First-principles data

| Compound | Symmetry | System | measured | Theory | Remark | Result |
|---|---|---|---|---|---|---|
| tetragonal tungstic oxide | No. 130 | +3.6% (001) biaxial strain | - | r2SCAN | doubtful | hole effective mass (harmonic mean over directions) 1.649 mₑ; E$_{strained}$ − E$_{unstrained}$ 21.40 meV/atom |
| Cl$_6$SiZn | No. 147 | - | - | PBEsol+D3(BJ) | doubtful | hole effective mass (harmonic mean over directions) 3.545 mₑ |
| Ge$_2$Sc$_2$Se$_5$ | No. 164 | - | - | LDA | - | hole effective mass (harmonic mean over directions) 0.663 mₑ |
| Cu2ScGaO4 | P-3m1 | - | - | r2SCAN | doubtful | hole effective mass (harmonic mean over directions) 1.291 mₑ |
| HfSiO4 | P21 | - | - | PBE | doubtful | hole effective mass (harmonic mean over directions) 2.946 mₑ |
| Mg2YPO6 | Cc | - | - | PBE | doubtful | hole effective mass (harmonic mean over directions) 4.654 mₑ |
| HfO$_6$Pb$_2$Zr | No. 38 | - | - | PBE | doubtful | hole effective mass (harmonic mean over directions) 0.538 mₑ |
| BeZn3Te4 | R3m | - | - | r2SCAN | - | hole effective mass (harmonic mean over directions) 0.263 mₑ |
| Ge$_5$N$_8$Si | No. 6 | -1.5% (001) biaxial strain | - | r2SCAN | doubtful | hole effective mass (harmonic mean over directions) 3.797 mₑ |
| MoSe$_8$W$_3$ | No. 25 | +1.5% (010) biaxial strain | - | optB88-vdW | - | hole effective mass (harmonic mean over directions) 0.829 mₑ |
| CdCu$_3$O$_8$SiSn | No. 160 | -3% (0001) biaxial strain | - | PBEsol | doubtful: the gap is so narrow that the bands may be inverted | hole effective mass (harmonic mean over directions) 1.853 mₑ |
| Ta3VO10 | Pm | - | - | PBEsol+U | doubtful | hole effective mass (harmonic mean over directions) 2.290 mₑ |
| AlIn$_2$N$_4$Sc | No. 121 | - | - | PBE | doubtful | hole effective mass (harmonic mean over directions) 1.130 mₑ |
| wurtzite indium monophosphide | No. 186 | +4.5% strain along [0001], no Poisson relaxation | InP (P63mc): hole mass 0.81 m_e (nanostructure, along c, magneto-photoluminescence up to 29 T) | r2SCAN | - | hole effective mass (harmonic mean over directions) 0.155 mₑ; E$_{strained}$ − E$_{unstrained}$ 20.85 meV/atom; uniaxial stress (+ tensile, − compressive) 5.543 GPa |
| Ba$_5$P$_4$ | No. 62 | +0.8% strain applied along the [001] axis | - | PBEsol | - | hole effective mass (harmonic mean over directions) 0.665 mₑ; E$_{strained}$ − E$_{unstrained}$ 0.374 meV/atom; uniaxial stress (+ tensile, − compressive) 0.474 GPa |
| o-hafnium dioxide | No. 29 | - | - | rev-vdW-DF2 | - | hole effective mass (harmonic mean over directions) 1.836 mₑ |
| spinel MgGa2O4 | Fd-3m | -2% biaxial strain in the (001) plane | - | PBEsol | doubtful | hole effective mass (harmonic mean over directions) 1.398 mₑ |
| 3R-MoSSe | - | +1% strain applied along the [11$\bar{2}$0] axis | - | rev-vdW-DF2 | - | hole effective mass (harmonic mean over directions) 0.820 mₑ; E$_{strained}$ − E$_{unstrained}$ 1.039 meV/atom; uniaxial stress (+ tensile, − compressive) 1.710 GPa |
| AlGaInP$_3$ | No. 156 | - | - | RPBE+SOC | - | hole effective mass (harmonic mean over directions) 0.266 mₑ |
| SnGeSiSe6 | P2 | -0.8% biaxial strain in the (100) plane | - | PBEsol | doubtful | hole effective mass (harmonic mean over directions) 0.193 mₑ |
| InO$_4$ScZn | No. 160 | - | - | rev-vdW-DF2 | - | hole effective mass (harmonic mean over directions) 1.822 mₑ |
| Ge$_4$SSe$_3$ | No. 6 | +2% (001) biaxial strain, out-of-plane dimension fixed | - | GLLB-SC | - | hole effective mass (harmonic mean over directions) 0.605 mₑ |
| PbTe$_2$Zn | No. 160 | - | - | PBEsol | - | hole effective mass (harmonic mean over directions) 0.380 mₑ |
| alpha-Sr3P2O8 | R-3m | - | - | PBE | - | hole effective mass (harmonic mean over directions) 1.943 mₑ |